Computed values

Within DFT-HSE06, HfCu$_{3}$ (Pm-3m) (keeping the VCu$_{3}$ lattice) is found to have a minimum optical phonon frequency ω$_{min}$ at the Γ point (imaginary modes negative) of 86.03 cm^-1.

Rh$_{2}$CuAl (Fm-3m) was studied in RPA@PBEsol (remark: doubtful: it includes the strain energy of another functional's geometry), where its formation energy from the elements equals -0.53 eV/atom.

AgBSSe (I2$_{1}$2$_{1}$2$_{1}$) was studied in DFT (LDA) (remark: doubtful: it includes the strain energy of another functional's geometry), where its formation energy from the elements equals -0.19 eV/atom.

Pt$_{2}$AgGa$_{2}$ (P-3m1) (keeping the Pt$_{2}$ZnGa$_{2}$ lattice) was studied in PET-OMat-S (machine-learned potential) (remark: without LO-TO splitting), where its highest Γ-point phonon frequency equals 208 cm^-1.

Within r2SCAN+D3(BJ), OCl$_{2}$ (I4$_{1}$/amd) (remark: without LO-TO splitting) is found to have a highest Γ-point phonon frequency of 643 cm^-1.

CaMg$_{5}$As$_{4}$ (P-3m1) was studied in DFT-HSE06, where its calculated E$_{g}$ equals 1.64 eV.

Within DFT-PBEsol, WMoRuPt (Pmmm) (remark: without LO-TO splitting) is found to have a highest Γ-point phonon frequency of 211 cm^-1.

SrPdAs (P63/mmc) (on the lattice of SrPdP) was studied in DFT-r2SCAN, where its avg. NN distance r$_{NN}$ equals 2.680 angstrom and its mean distance d$_{avg}$ of the 3 nearest atoms from the As site equals 2.385 angstrom.

Within DFT-HSE06, Ag$_{2}$CdSiSe$_{3}$Te (Cm) ((100) plane strained biaxially by +3%, remaining dimensions unchanged) is found to have a minimum optical phonon frequency ω$_{min}$ at the Γ point (imaginary modes negative) of 32.58 cm^-1.

Within SevenNet-l3i5 (machine-learned potential), InGaSSe$_{2}$ (Cc) is found to have a G$_{VRH}$ of 7.06 GPa, a Young's modulus (Voigt–Reuss–Hill average) of 18.59 GPa, a maximum zone-centre vibrational frequency of the computational cell of 354.5 cm^-1, a formation energy referenced to the I41md phases of In$_{2}$SSe$_{2}$ and Ga$_{2}$SSe$_{2}$ of -5.329 meV/atom, a polycrystalline Poisson's ratio ν (Hill average) of 0.317 and an aggregate compressional wave velocity V$_{P}$ of 2.600 km/s.

Measurements on Sn (I41/amd) find a volume of 27.05 Å³/atom (diffraction). Within GFN1-xTB (tight binding), hexagonal diamond tin is found to have a cell volume per atom of 34.5 Å³/atom.

Within SevenNet-l3i5 (machine-learned potential), ordered Ca$_{0.25}$Sr$_{0.75}$S (P4/mmm) is found to have an elastic modulus C$_{44}$ of 22.47 GPa, a polycrystalline Poisson's ratio ν (Hill average) of 0.264, an aggregate compressional wave velocity V$_{P}$ of 5.120 km/s, a polycrystalline transverse sound velocity of 2.899 km/s and an elastic-constant Debye temperature T$_{D}$ of 320.7 K.

Within HLE17, SrMoF$_{6}$ (P312) (biaxial ε$_{∥}$ = -0.8%, (11-20) plane) is found to have a total magnetic moment per atom of 0.25 μB/atom.

Within MACE-MPA-0 (machine-learned potential), ScAu$_{2}$Zn (P4/mmm) is found to have a minimum optical phonon frequency ω$_{min}$ at the Γ point (imaginary modes negative) of 60.32 cm^-1.

Within DFT-r2SCAN, CuAuHgSiSe$_{4}$ (I-4) is found to have a volumetric mass density of 6.989 g/cm^3, an avg. NN distance r$_{NN}$ of 2.408 angstrom, a lattice constant a of 5.869 angstrom, a unit-cell parameter c of 11.11 angstrom, a mean nearest-neighbour (NN) distance of copper for a coordination number of 4 of 2.402 angstrom and a mean nearest-neighbour (NN) distance of gold for a coordination number of 4 of 2.600 angstrom.

Within HSE06+D3(BJ), TiPtSe$_{3}$Te (P3m1) is found to have a formation energy from the elements of -0.81 eV/atom.